DFT results

orthorhombic Ca2PdNiZn (Imm2, No. 44), 20 GPa by DFT (r2SCAN) -> unit-cell parameter a 3.988 Å, unit-cell parameter b 7.935 Å, c-axis lattice parameter 5.207 Å, density 6.262 g/cm³, average nearest-neighbor distance ⟨d_NN⟩ 2.513 Å, minimum first-shell distance around Pd 2.494 Å
monoclinic SnHfGe2O7 (C2, No. 5) by DFT (r2SCAN) -> unit-cell parameter a 7.192 Å, unit-cell parameter b 8.664 Å, c-axis lattice parameter 4.862 Å, density 6.181 g/cm³, average nearest-neighbor distance ⟨d_NN⟩ 1.821 Å, β angle of the conventional unit cell 100.4 degrees
Hg3ZnTe4 (R3m) by DFT (r2SCAN) -> unit-cell parameter a 4.564 Å, c-axis lattice parameter 44.86 Å, density 7.249 g/cm³, average nearest-neighbor distance ⟨d_NN⟩ 2.770 Å
monoclinic Ga3AlNAs3 (Pm, No. 6), (001) plane strained biaxially by +0.5% by DFT (r2SCAN) -> unit-cell parameter a 6.241 Å, unit-cell parameter b 3.768 Å, c-axis lattice parameter 6.573 Å, density 5.103 g/cm³, average nearest-neighbor distance ⟨d_NN⟩ 2.210 Å, minimum first-shell distance around As 2.362 Å
orthorhombic ordered Sc0.5In0.5N (Pmmn, No. 59), 2 GPa by DFT (r2SCAN) -> unit-cell parameter a 3.250 Å, unit-cell parameter b 4.581 Å, c-axis lattice parameter 6.426 Å, density 6.518 g/cm³, average nearest-neighbor distance ⟨d_NN⟩ 2.251 Å, minimum first-shell distance around N 2.220 Å
TiV5 (P2/m) by DFT (r2SCAN) -> unit-cell parameter a 4.363 Å, unit-cell parameter b 3.023 Å, c-axis lattice parameter 6.681 Å, density 6.031 g/cm³, average nearest-neighbor distance ⟨d_NN⟩ 2.531 Å, Ti–neighbour distance averaged over the 14 closest atoms 2.828 Å
orthorhombic MgCd2Se3 (Cmc21, No. 36), (001) plane strained biaxially by -2% by hybrid DFT (HSE06) -> unit-cell parameter a 12.65 Å, unit-cell parameter b 7.303 Å, c-axis lattice parameter 7.128 Å, density 4.902 g/cm³, average nearest-neighbor distance ⟨d_NN⟩ 2.580 Å, minimum first-shell distance around Cd 2.637 Å
trigonal Sr3Al2MoO9 (P-3m1, No. 164) by DFT (r2SCAN) -> unit-cell parameter a 5.422 Å, c-axis lattice parameter 6.670 Å, density 5.443 g/cm³, average nearest-neighbor distance ⟨d_NN⟩ 2.042 Å, Sr–neighbour distance averaged over the 12 closest atoms 2.716 Å
orthorhombic Ti2TaSn (Cmcm, No. 63) by DFT (r2SCAN) -> unit-cell parameter a 6.259 Å, unit-cell parameter b 9.670 Å, c-axis lattice parameter 4.729 Å, density 9.177 g/cm³, average nearest-neighbor distance ⟨d_NN⟩ 2.773 Å
tetragonal ZrGeO4 (I41/amd, No. 141) by DFT (r2SCAN) -> unit-cell parameter a 6.712 Å, c-axis lattice parameter 6.275 Å, density 5.353 g/cm³, average nearest-neighbor distance ⟨d_NN⟩ 1.807 Å, minimum first-shell distance around Ge 1.743 Å, longest Ge–X distance (X = first-shell neighbor) 1.743 Å [expt.: a = 6.694, c = 6.265 Å (powder, X-ray diffraction)]
Ta5W (P-3m1), at 4 GPa by DFT (r2SCAN) -> unit-cell parameter a 4.608 Å, c-axis lattice parameter 5.646 Å, density 17.41 g/cm³, average nearest-neighbor distance ⟨d_NN⟩ 2.809 Å, minimum first-shell distance around Ta 2.808 Å, longest Ta–X distance (X = first-shell neighbor) 3.284 Å
monoclinic CdSnGeZnO4 (Pm, No. 6) by DFT (r2SCAN) -> unit-cell parameter a 4.756 Å, unit-cell parameter b 3.172 Å, c-axis lattice parameter 7.709 Å, density 6.187 g/cm³, average nearest-neighbor distance ⟨d_NN⟩ 2.002 Å, β angle of the conventional unit cell 91.42 degrees
WSTe (R3m), -0.5% biaxial strain in the (0001) plane by r2SCAN+D3(BJ) -> unit-cell parameter a 3.330 Å, c-axis lattice parameter 19.89 Å, density 8.959 g/cm³, average nearest-neighbor distance ⟨d_NN⟩ 2.519 Å, minimum first-shell distance around S 2.424 Å, longest S–X distance (X = first-shell neighbor) 2.424 Å
TiGeO4 (I-4m2), +1.2% biaxial strain in the (001) plane by DFT (PBEsol) -> unit-cell parameter a 3.746 Å, c-axis lattice parameter 9.558 Å, density 4.569 g/cm³, average nearest-neighbor distance ⟨d_NN⟩ 1.905 Å, minimum first-shell distance around Ti 1.939 Å, longest Ti–X distance (X = first-shell neighbor) 1.990 Å
monoclinic SrHfV2O8 (C2/m, No. 12), uniaxially strained by -1.5% along [001] by DFT (r2SCAN) -> unit-cell parameter a 8.780 Å, unit-cell parameter b 5.755 Å, c-axis lattice parameter 7.234 Å, density 4.507 g/cm³, average nearest-neighbor distance ⟨d_NN⟩ 1.798 Å, minimum first-shell distance around O 1.642 Å
In3Al2As5 (R3m) by DFT (r2SCAN) -> unit-cell parameter a 4.194 Å, c-axis lattice parameter 51.52 Å, density 4.906 g/cm³, average nearest-neighbor distance ⟨d_NN⟩ 2.538 Å, minimum first-shell distance around Al 2.447 Å, longest Al–X distance (X = first-shell neighbor) 2.533 Å